Calculated properties

compound	symmetry	case	theory	remark	result	measured
CuNCO	Pm	-	HSE06	-	calculated minimum direct band gap 2.432 eV; median energy of optical transitions 5.556 eV	-
SrO	P63/mmc	-2% biaxial strain in the (11-20) plane	DD-r²SCANH	-	calculated minimum direct band gap 5.674 eV; median energy of optical transitions 11.61 eV	unstrained SrO (NaCl type, Fm-3m): smallest direct gap 5.79 eV (single crystal, 2 K, direct gap at X point)
InGeS3	C2/m	-	TASK	-	calculated minimum direct band gap 1.672 eV	-
Ga6TeSe2S3	P3m1	-	SCAN0	-	calculated minimum direct band gap 1.651 eV; median energy of optical transitions 6.579 eV	-
gallium(II) sulfide (GaS)	R-3m	-1.2% axial strain in the [11-20] direction	LDA	-	calculated minimum direct band gap 1.541 eV	GaS (3-layer polytype, R-3m): band gap 2.55 eV (film, room-temperature photoluminescence)
trigonal potassium hexafluorogermanate	-	-	GW (G0W0@PBE)	-	calculated minimum direct band gap 10.52 eV	-
sodium gold sulfide NaAuS2	C2/m	-	HSE06	-	calculated minimum direct band gap 2.121 eV	-
aluminum niobate (AlNbO4)	P2_12_12	-	HSE06	-	calculated minimum direct band gap 4.106 eV	-
InSc4N5	I4/m	-	WC	-	calculated minimum direct band gap 1.424 eV	-
lithium barium bismuth oxide LiBa4Bi3O12	Im-3m	+2% axial strain in the [111] direction	B3PW91	-	calculated minimum direct band gap 2.329 eV	-
ordered Ga0.875Al0.125Te0.375Se0.625	P3m1	-	HSE06+D3	-	calculated minimum direct band gap 1.450 eV	-
Cd3Zn4SSe6	Cm	+1.5% axial strain along [010] at fixed cross-section	HSE06	-	calculated minimum direct band gap 1.907 eV; strain-induced change in total energy 1.282 meV/atom; σ (uniaxial, tension positive) 1.359 GPa	-
Cd2SnSe3S	Cm	+3.6% axial strain along [001] at fixed cross-section	B3PW91	-	calculated minimum direct band gap 2.396 eV	-
Cu2CaSiTe4	I-42m	-	B3LYP	-	calculated minimum direct band gap 2.267 eV	-
ScSiO	R-3m	-	HSE06	-	calculated minimum direct band gap 1.464 eV; reciprocal of the direction-averaged inverse hole effective mass 0.776 m₀; median energy of optical transitions 4.274 eV	-
barium lanthanum gold telluride BaLaAuTe3	Cmcm	-	HSE06	-	calculated minimum direct band gap 1.630 eV	-
guanajuatite (bismuth selenide)	-	-1.5% (001) biaxial strain	evGW0@r²SCAN	-	calculated minimum direct band gap 1.512 eV	unstrained Bi2Se3 (R-3m): band gap 0.3 eV (298 K)
CuInHf2O6	R3	-	LDA	-	calculated minimum direct band gap 1.264 eV	-
Cd5ZnSSe5	P3m1	-3% (0001) biaxial strain	evGW@r²SCAN	-	calculated minimum direct band gap 1.626 eV	-
delta-potassium hexafluoroaluminate	-	-2% (001) biaxial strain	GW (G0W0@r²SCAN)	-	calculated minimum direct band gap 10.74 eV	-
C9H8BrNS	P-1	pressurized to 0.5 GPa	r²SCANh	doubtful: the cells may differ in a second way, such as a distortion that only some of them made, so their differences needn't come from the stated change	calculated minimum direct band gap 2.874 eV	-
1T-tin diselenide	P-3m1	-	r²SCAN+rVV10	-	calculated minimum direct band gap 1.447 eV	smallest direct gap 1.62 eV (CdI2 type, single crystal, 300 K, forbidden direct transitions, optical absorption edge)
C4Br4S3	P-1	at the lattice parameters of C4Cl4S3	HISS+SOC	-	calculated minimum direct band gap 2.848 eV	-
silicon tetrafluoride (SiF4)	I-43m	pressurized to 2 GPa	HSE06+D3(BJ)	-	calculated minimum direct band gap 11.15 eV	-
rubidium protactinium fluoride RbPaF6	Cmme	-	rVV10	-	calculated minimum direct band gap 3.921 eV	-
scandium oxide (Sc2O3)	P6_3mc	pressurized to 12 GPa	LDA	-	calculated minimum direct band gap 1.918 eV	Sc2O3 (Ia-3) at ambient pressure: band gap 5.7 eV
Sb2S7	P-1	-3% (001) biaxial strain	HSE06+D3(BJ)	-	calculated minimum direct band gap 1.860 eV	-
Hg2GeTe4	I-42m	-	GW (G0W0@r²SCAN)	-	calculated minimum direct band gap 1.237 eV; median energy of optical transitions 3.799 eV	Hg2GeTe4 (I-4): band gap 0.4 eV (polycrystal, Goldsmid-Sharp estimate from the measured Seebeck maximum)
α-tungsten trioxide	P4/ncc	+1.2% axial strain in the [100] direction	HSE06	-	calculated minimum direct band gap 1.693 eV	unstrained WO3 (P21/c): smallest direct gap 3.5 eV (direct optical gap, photoelectrochemical)
Zn6STe5	P3m1	+3% biaxial strain in the (10-10) plane, other dimensions held	HSE06	-	calculated minimum direct band gap 1.220 eV; strain-induced change in total energy 16.84 meV/atom; avg. in-plane stress (+ = tension) 3.134 GPa	-
ordered CuGa2S3I0.5Br0.5	P1	pressurized to 4.5 GPa	GLLB-SC	-	calculated minimum direct band gap 2.499 eV	-
anti-K2NiF4-type Ca4Bi2O	-	+1.5% axial strain in the [100] direction	HSE06	-	calculated minimum direct band gap 1.744 eV; reciprocal of the direction-averaged inverse hole effective mass 0.220 m₀; strain-induced change in total energy 1.468 meV/atom; σ (uniaxial, tension positive) 1.224 GPa	-